Q: What does rSCAN give for YHg [R-3m]?
A: The computed band gap is 0.00 eV.

Q: What does SCAN give for titanium monosilicide [P4/nmm, no. 129]?
A: The density of states within about 0.2 eV of the Fermi level is 0.968 states/eV per atom.

Q: What does revPBE give for Co₃NiGeSi₃ [Pm, no. 6]?
A: The volume is 12.4 Å³ per atom.

Task: estimate the LAK result for NiBr2 [P-3m1].
Answer: net moment 0.67 μB per atom

Q: What does DFT (LDA) give for vanadium trichloride [R3̄, no. 148] ((0001) biaxial strain, ε = +1.5%) (remark: not the ground state)?
A: The net moment is 0.00 μB per atom.

Q: What does SevenNet-l3i5 (machine-learned potential) give for rock-salt cerium monocarbide (in the unit cell of CeN) (remark: without LO-TO splitting)?
A: The top optical phonon is 295 cm⁻¹.

Task: estimate the DFT (LDA) result for Ge₄SSe₃ [Cm, no. 8] (remark: doubtful: it includes the strain energy of another functional's geometry).
Answer: energy relative to the Pm order -0.270 meV/atom

Q: What does rVV10 give for w-boron nitride [P6₃mc, no. 186]?
A: The computed band gap is 5.43 eV.
Measurements on BN (hexagonal, P63/mmc) find a band gap of 5.9 eV.

Task: estimate the DFT-PBEsol result for monoclinic indium digermanate (at p = 5 GPa).
Answer: volume 12.8 Å³ per atom
As measured, In2Ge2O7 (C2/m) at ambient pressure has a volume of 12.73 Å³/atom (300 K, diffraction).

Task: estimate the DFT (LDA) result for aluminium nitride [P6₃/mmc, no. 194].
Answer: energy of formation -1.19 eV per atom
Experimentally, AlN (hexagonal, P63mc) has a formation enthalpy of -318 kJ/mol (298.15 K).

Q: What does AM05 give for SnSiO₄ [Cmmm, no. 65]?
A: The hole mass (harmonic mean over directions) is 1.411 m_e.

Task: estimate the B3LYP result for wurtzite GaP [P63mc].
Answer: computed band gap 2.45 eV
Experiment gives GaP (wurtzite, P63mc) a band gap of 2.13 eV (nanostructure, 4 K).

Q: What does PET-OMAD-S (machine-learned potential) give for TaNbV₂O₁₀ [Pm, no. 6] ((100) biaxial strain, ε = -1.2%)?
A: The energy relative to the unstrained cell is 3.895 meV/atom and the mean in-plane stress, positive in tension is -4.078 GPa.

Q: What does rev-vdW-DF2 give for YGe2SbTe5 [P3m1] (+0.8% uniaxial strain along [0001])?
A: The mean transverse strain is -0.218 %.

Task: estimate the DFT-PBE result for monoclinic gallium sesquisulfide.
Answer: volume 22.7 Å³ per atom
Experimentally, it has a volume of 21.34 Å³/atom (294 K, diffraction).

Task: estimate the DFT (LDA) result for Mn₅CdSe [P4/mmm, no. 123].
Answer: computed band gap 0.00 eV

Task: estimate the SevenNet-l3i5 (machine-learned potential) result for Hf₄Sn₂SiGeO₁₆ [P4̄m2, no. 115] (-1.6% uniaxial strain parallel to [110]).
Answer: volume 12.3 Å³ per atom

Task: estimate the DFT-PBE result for Sr2CaMoO6 [Fm-3m] (at 1.5 GPa) (remark: without LO-TO splitting).
Answer: top optical phonon 829 cm⁻¹

Q: What does CHGNet 0.3.0 (machine-learned potential) give for Ta₂GeTe [Imm2, no. 44] ((010) biaxial strain, ε = +3%) (remark: doubtful: it relaxed to a cell whose proportions differ from the given one's by over 8%)?
A: The volume is 21.0 Å³ per atom.

Q: What does DFT-PBE give for hcp magnesium metal (hexagonal close-packed starting structure) (remark: doubtful)?
A: The mean Fermi velocity is 9.441 10⁵ m/s.

Task: estimate the GFN1-xTB (tight binding) result for hexagonal close-packed elemental silver ((0001) biaxial strain, ε = +1.5%).
Answer: volume 19.2 Å³ per atom
Measurements on unstrained Ag (P63/mmc) find a volume of 17.81 Å³/atom (diffraction).

Q: What does DFT-PBE give for TaNbCN [Pmn2₁, no. 31]?
A: The density of states within about 0.4 eV of the Fermi level is 0.507 states/eV per atom and the energy relative to the Imm2 order is 0.439 meV/atom.

Task: estimate the SevenNet-l3i5 (machine-learned potential) result for Pt₁₀In₂CTe [Pmmm, no. 47].
Answer: lowest optical phonon at the zone centre (negative if imaginary) -242.1 cm⁻¹

Q: What does PW91 give for TiAg [P-6m2] (at 7.5 GPa)?
A: The density of states within about 0.2 eV of the Fermi level is 1.185 states/eV per atom and the mean Fermi velocity is 2.793 10⁵ m/s.

Task: estimate the DFT-PBE result for InGaAl₂O₆ [R3, no. 146] (remark: doubtful).
Answer: hole mass (harmonic mean over directions) 2.027 m_e

Task: estimate the optB88-vdW result for Ni₂OSBr₂ [Pmm2, no. 25].
Answer: net moment 0.07 μB per atom

Q: What does PET-OMAD-S (machine-learned potential) give for Cu₃Ag₃Sn₂ [Pmm2, no. 25] ((001) biaxial strain, ε = -1%)?
A: The volume is 16.0 Å³ per atom.

Q: What does DFT-PBEsol give for Ga5As4Sb [Cm] (remark: doubtful: the gap is so narrow that the bands may be crossed or inverted)?
A: The computed smallest direct gap is 0.128 eV.

Task: estimate the DFT-PBEsol result for Pd₃In₂PCl [R3m, no. 160] (at p = 7.5 GPa).
Answer: lattice constant a 5.556 Å, lattice constant c 13.57 Å, density 8.450 g/cm³, mean distance to the nearest neighbour 2.418 Å, shortest distance from Pd to its first shell of neighbours 2.258 Å and longest distance from Pd to its first shell of neighbours 2.798 Å

Task: estimate the PBE+D3(BJ) result for ZnAl2SnO6 [P-3m1] (+2% biaxial strain in the (0001) plane, other dimensions held).
Answer: energy relative to the unstrained cell 10.04 meV/atom and mean in-plane stress, positive in tension 7.204 GPa

Task: estimate the CHGNet 0.3.0 (machine-learned potential) result for La₈N₄S₃Se₃ [Pm, no. 6] ((001) biaxial strain, ε = -0.75%).
Answer: volume 25.7 Å³ per atom

Task: estimate the optB88-vdW result for Zn₃S₂Se [P3m1, no. 156] ((0001) biaxial strain, ε = +4.5%).
Answer: volume 22.8 Å³ per atom